gamma-Li3BN2: theory against experiment

Lattice constant c. Calculations give 10.19 Å with DFT-PBEsol. In the lab it is 10.35 Å (powder XRD).

Lattice constant a. Calculations give 6.568 Å with DFT-PBEsol. Experiment gives 6.6 Å (powder XRD).